Q: What does hybrid DFT (HSE06) give for cesium strontium chloride (Cs$_2$SrCl$_4$) (Pbam, no. 55)?
A: The computed direct band gap is 6.23 eV and the bandgap calculated with spin–orbit coupling (SOC) is 6.20 eV.

Task: estimate the r2SCAN+rVV10 result for C$_{22}$H$_{28}$N$_6$O$_8$Zn (P$\bar{1}$, no. 2).
Answer: single-crystal elastic constant C11 27.4 GPa, single-crystal elastic constant C12 14.1 GPa, single-crystal elastic constant C13 31.6 GPa, single-crystal elastic constant C22 30.1 GPa, single-crystal elastic constant C23 13.6 GPa and single-crystal elastic constant C33 92.4 GPa

Q: What does r2SCAN+rVV10 give for NiMn2Se3 (P21/m)?
A: The single-crystal elastic constant C44 is 27.4 GPa, the single-crystal elastic constant C55 is 25.7 GPa, the single-crystal elastic constant C66 is 18.5 GPa, the single-crystal elastic constant C15 is -4.1 GPa, the single-crystal elastic constant C25 is -0.6 GPa and the single-crystal elastic constant C35 is -0.1 GPa.

Q: What does r2SCAN+rVV10 give for digallium pentatelluride (Cc, no. 9)?
A: The average Ga Bader charge is 0.69 e and the average Te Bader charge is -0.27 e.

Task: estimate the r2SCAN+U result for As1 Ce1 O3 (P2$_1$/m, no. 11).
Answer: J$_s$ 0.17 T

Q: What does r2SCAN+U give for Cu2 O24 P6 Sn1 V3 (P1, no. 1)?
A: The V 3d orbital occupancy per atom is 2.9, the V 3d-band center vs. VBM (occupied states) is -3.81 eV, the P 3p orbital occupancy per atom is 1.0, the P 3p-band center vs. VBM (occupied states) is -6.99 eV, the O 2p orbital occupancy per atom is 5.0 and the O 2p-band center vs. VBM (occupied states) is -4.79 eV.

Task: estimate the r2SCAN+rVV10 result for C$_{13}$H$_7$Cl$_2$N$_2$O$_2$ (P$\bar{1}$, no. 2).
Answer: separation of the two highest valence bands in the VBM spin channel 0.57 eV

Q: What does r2SCAN+rVV10 give for sodium thallium cadmium chloride (NaTlCdCl$_6$) (P$\bar{3}$1c, no. 163)?
A: The volume per atom is 25.7 Å³ per atom.

Task: estimate the DFT (r2SCAN) result for Nb6 Sb1 Te1 (Pm$\bar{3}$, no. 200).
Answer: enthalpy of formation -0.31 eV per atom

Task: estimate the hybrid DFT (HSE06) result for baddeleyite titanium(IV) oxide.
Answer: computed direct band gap 3.92 eV and bandgap calculated with spin–orbit coupling (SOC) 3.84 eV
Experiment gives TiO2 (anatase, I41/amd) a smallest direct gap of 3.98 eV (experiment quoted from earlier work) and a band gap of 3.2 eV.

Task: estimate the DFT (r2SCAN) result for InCm2SbO7 (Imma).
Answer: electron effective mass along the b axis 0.32 m0, electron effective mass along c 0.33 m0 and electron effective mass m$_e$* along the a direction 0.34 m0

Task: estimate the DFT (r2SCAN) result for YNb$_2$Ga$_4$ intermetallic (I4/mmm, no. 139).
Answer: ρλ product along the least favorable axis 21.5 ×10⁻¹⁶ Ω m²